Computed values

Crystal, Space group, System, Theory, Remark, Result, experiment
cubic ReO3, Pm-3m, at 20 GPa, GGA-PBEsol, without LO-TO splitting, highest optical phonon frequency at Γ 856 cm⁻¹, -
PtNb, "P6_3/mmc, no. 194", -, MACE-MPA-0 (machine-learned potential), -, formation energy -0.09 eV per atom, -
WTiHfC2, "R3m, no. 160", on the lattice of HfVWC2, r²SCAN, -, DOS within ~0.2 eV of E_F 0.245 states/eV per atom, -
SrCd2Ge2, I4/mmm, -, optB88-vdW, -, calculated E_gap 0.00 eV, -
D019 Ir3Mo, -, -, CHGNet 0.3.0 (machine-learned potential), -, volume per atom 14.7 Å³ per atom, volume 14.29 Å³/atom (diffraction)
rhombohedral potassium niobate, "R3m, no. 160", at 4 GPa, r²SCAN+rVV10, -, volume per atom 12.5 Å³ per atom, KNbO3 (P4mm) at ambient pressure: volume 12.98 Å³/atom (diffraction)
ZrPtGe, F-43m, -3% uniaxial strain along [110], PBEsol on HSE06 bands with spin–orbit coupling, -, "300 K electron mobility averaged over x, y and z 60.55 cm²/(V s); electron mobility along the stress direction at 300 K 50.99 cm²/(V s); average μ_e perpendicular to the stress direction at T = 300 K 65.32 cm²/(V s); p-type carrier mobility at 300 K (orientational average) 361.5 cm²/(V s); μ_p (∥ stress, 300 K) 598.6 cm²/(V s); average hole mobility perpendicular to the stress at 300 K 242.9 cm²/(V s)", -
AgAl, "P4/mmm, no. 123", -, PET-OMAD-S (machine-learned potential), -, volume per atom 16.1 Å³ per atom, AgAl (R-3m): volume 17.18 Å³/atom (diffraction)
NbVHfN3, "I4mm, no. 107", -, r²SCAN, not the ground state; doubtful, formation energy -1.46 eV per atom, -
AlGa2P2Sb, "Cm, no. 8", -, vdW-DF, -, volume per atom 24.9 Å³ per atom, -
TaSiGe2, "R-3m, no. 166", -, GGA-PBEsol, -, θ_D from elastic constants 317.3 K, -
CuAu-ordered GaInP2, -, -1% biaxial strain in the (001) plane, GGA-PBEsol, -, average electron effective mass 0.08 m_0, "GaInP2 (alloy, F-43m): electron mass 0.092 m_e (film, optically detected cyclotron resonance)"
sphalerite (zinc sulfide), -, +2.25% shear strain between [001] and [110], GGA-PBEsol, -, compression modulus 80 GPa, "unstrained ZnS (sphalerite, F-43m): bulk modulus 76.9 GPa"
lithium antimonide (Li3Sb), "Fm-3m, no. 225", -1.6% uniaxial strain along [110], GGA-PBEsol, -, ρ_calc 3.497 g/cm3; nearest-neighbor distance averaged over all atoms 2.792 angstrom; shortest Sb nearest-neighbour distance 2.792 angstrom; maximum first-shell Sb–neighbour separation r_max 2.812 angstrom; mean transverse strain ε_trans 0.322 %, "unstrained Li3Sb (β, Fm-3m): density 3.34 g/cm³ (X-ray density)"
PtNa2H4, "I4/mmm, no. 139", -1% biaxial strain in the (001) plane, GGA-PBEsol, -, calculated E_gap 2.01 eV, -
zincblende boron phosphide, "F-43m, no. 216", +1% uniaxial strain along [111], SevenNet-l3i5+D3(BJ) (machine-learned potential), -, ΔE vs. the undeformed cell 0.666 meV per atom; σ_uniaxial (tensile > 0) 1.874 GPa, -
TaZrB2, "P4/mmm, no. 123", on the lattice of ZrTaC2, GGA-PBEsol, -, nearest-neighbor distance averaged over all atoms 2.267 angstrom; avg. NN distance at the B site (6 neighbors) 2.272 angstrom, -
NaCl-type rubidium bromide, -, -, GW (G0W0 from PBE), -, calculated lowest direct band-gap energy E_dir 6.935 eV, "band gap 7.2 eV (rock salt, mostly low-temperature values)"
B2 ScAg, Pm-3m, +2% uniaxial strain along [001], r²SCAN, -, ab-plane ρ × λ 10.35 10⁻¹⁶ Ω m²; ρλ figure of merit for c-axis transport 9.603 10⁻¹⁶ Ω m²; ΔE vs. the undeformed cell 1.420 meV per atom; σ_uniaxial (tensile > 0) 1.173 GPa, -
InScN2, "P3m1, no. 156", -, GGA-PBEsol, -, θ_D from elastic constants 381.6 K, -
NbHfCSi, "P4/mmm, no. 123", -, r²SCAN, -, calculated E_gap 0.00 eV, -
Co2LiGe, "Fm-3m, no. 225", -, LDA, -, DOS within ~0.2 eV of E_F 0.633 states/eV per atom; mean Fermi velocity ⟨v_F⟩ 3.559 10⁵ m/s, -
PtMg, "P-6m2, no. 187", -, GGA-PBE, -, DOS within ~0.2 eV of E_F 0.455 states/eV per atom; mean Fermi velocity ⟨v_F⟩ 8.048 10⁵ m/s, -
VMoN2, "P-6m2, no. 187", on the lattice of NbVN2, GGA-PBE, -, DOS within ~0.2 eV of E_F 0.449 states/eV per atom; mean Fermi velocity ⟨v_F⟩ 3.361 10⁵ m/s, -